Simulation summary

| Formula | Symmetry | System | Method | Remark | Result | lab value |
|---|---|---|---|---|---|---|
| Pb4Hg2Se5Te | P-3m1 | - | MACE-MPA-0 (machine-learned potential) | - | volume 29.0 Å³ per atom | - |
| Ga2AlAsSe3 | Cm | - | PBEsol | - | hole mass (harmonic mean over directions) 0.677 m_e; shear modulus (Hill average) 25.24 GPa; Young's modulus (Hill average) 62.76 GPa; Poisson's ratio (Hill average) 0.243; longitudinal speed of sound in a polycrystal 3.970 km/s; transverse speed of sound in a polycrystal 2.313 km/s | - |
| Ba3Sr3P3ICl2 | Cm | - | r2SCAN | - | mean distance from Cl to its 6 nearest neighbours 3.414 Å; mean distance from I to its 6 nearest neighbours 3.495 Å | - |
| Ca2SnGeSe4 | P2/m | - | evGW0@r2SCAN | - | calculated band gap 1.68 eV | - |
| chalcopyrite CuGaSe2 | - | - | PET-OMAD-S (machine-learned potential) | - | shear modulus (Hill average) 27.33 GPa; Young's modulus (Hill average) 72.18 GPa; elastic constant C11 88.78 GPa; elastic constant C12 56.21 GPa; elastic constant C13 56.06 GPa; elastic constant C33 88.42 GPa | - |
| CsRbPb2F6 | Pm | - | PBEsol | - | formation energy -2.44 eV per atom | - |
| Sc2LuAlO6 | R-3 | - | PBEsol | - | lowest optical phonon at the zone centre (negative if imaginary) 129.7 cm⁻¹; mean electronic relative permittivity 4.311; mean lattice thermal conductivity at 300 K 9.536 W/(m K); lattice thermal conductivity across the c axis at 300 K 10.41 W/(m K); lattice thermal conductivity along the c axis at 300 K 7.778 W/(m K); mean lattice thermal conductivity at 300 K with a single isotope of each element 9.538 W/(m K) | - |
| HfTaNbC3 | P3m1 | under biaxial strain of +2.4% in the (11-20) plane | EV93 | - | density of states within about 0.2 eV of the Fermi level 0.294 states/eV per atom | - |
| V6Mo3ZnSn2 | Immm | - | MACE-MPA-0 (machine-learned potential) | - | lowest optical phonon at the zone centre (negative if imaginary) 70.50 cm⁻¹ | - |
| BaAgGa6 | P4/mmm | - | PET-OMat-S (machine-learned potential) | - | shear modulus (Hill average) 19.99 GPa; Young's modulus (Hill average) 52.63 GPa; elastic constant C11 73.06 GPa; elastic constant C12 32.32 GPa; elastic constant C13 33.17 GPa; elastic constant C33 88.79 GPa | - |
| NaAlSe2 | C2 | uniaxially strained by +1.2% along [010] | r2SCAN | without LO-TO splitting | highest zone-center phonon frequency 444 cm⁻¹ | - |
| SrMgPdGe2 | I-4m2 | under +1.5% shear between [100] and [001] | HSE06 | - | lowest optical phonon at the zone centre (negative if imaginary) 87.61 cm⁻¹ | - |
| YInGe2O7 | C2 | - | r2SCAN | - | mean electronic relative permittivity 3.439; long-wavelength refractive index (mean over directions) 1.854 | - |
| In2Al3As2Sb3 | R3m | - | HSE06 | - | volume 28.9 Å³ per atom | - |
| Al4La | I4/mmm | - | PBEsol | - | volume 20.7 Å³ per atom | - |
| GaSbSe4 | P-42c | - | r2SCAN | doubtful: it includes the strain energy of another functional's geometry | formation energy -0.33 eV per atom | - |
| Pd2AuAl | P4/mmm | - | LAK | - | density of states within about 0.2 eV of the Fermi level 0.309 states/eV per atom; mean Fermi velocity 8.477 10⁵ m/s | - |
| Li2AcBSe3S | Cm | - | r2SCAN+D3(BJ)-ATM+SOC | - | calculated smallest direct gap 1.851 eV | - |
| ZrRuAl | Cmcm | - | MACE-MPA-0 (machine-learned potential) | - | shear modulus (Hill average) 65.76 GPa; Young's modulus (Hill average) 171.0 GPa; Poisson's ratio (Hill average) 0.300; longitudinal speed of sound in a polycrystal 5.728 km/s; transverse speed of sound in a polycrystal 3.062 km/s; elastic Debye temperature 393.7 K | - |
| TiNbVW | F-43m | at p = 6 GPa | HSEsol+SOC | - | calculated band gap 0.00 eV | - |
| ordered In0.2Ga0.8P | R3m | - | r2SCAN | without LO-TO splitting | highest zone-center phonon frequency 389 cm⁻¹ | - |
| Zr5Ru3 | P4/mmm | uniaxially strained by -2.25% along [110] | WC | - | density of states within about 0.2 eV of the Fermi level 0.716 states/eV per atom | - |
| löllingite (FeAs2) | - | at p = 4 GPa | LDA | doubtful: the k-points may have missed a band edge, or a crossing of bands | calculated smallest direct gap 0.528 eV | - |
| Ga3Al2Bi3Sb2 | C2 | under biaxial strain of +0.8% in the (001) plane | HSE06 | - | calculated band gap 0.00 eV | - |
| Pd2Cd3 | P-3m1 | - | SG4 | - | lowest optical phonon at the zone centre (negative if imaginary) 83.28 cm⁻¹ | - |
| ordered Cs1.5Li1.5P | R-3m | - | MACE-MPA-0 (machine-learned potential) | - | formation energy -0.39 eV per atom | - |
| MgRh2NiC | P4/mmm | -2.4% equibiaxial strain in (110), other strain components zero | r2SCAN | without LO-TO splitting | highest zone-center phonon frequency 633 cm⁻¹ | - |
| Mg2SO | Cmmm | +5.4% shear strain between [010] and [100] | PBE0 | - | calculated smallest direct gap 3.979 eV | - |
| ordered Mg0.5Zn0.5O | P3m1 | under biaxial strain of +2% in the (0001) plane | r2SCAN0 | - | calculated smallest direct gap 4.360 eV | Mg0.5Zn0.5O (alloy, P63mc): band gap 4.5 eV (film) |
| MgHg2ZnO4 | Cm | - | PBEsol | - | formation energy -1.13 eV per atom | - |
| Be2Zn3S2Se3 | R3m | - | SOGGA | - | hole mass (harmonic mean over directions) 0.346 m_e | - |
| K2PbZrTe4 | P2/m | - | PBEsol | - | bulk modulus 29 GPa | - |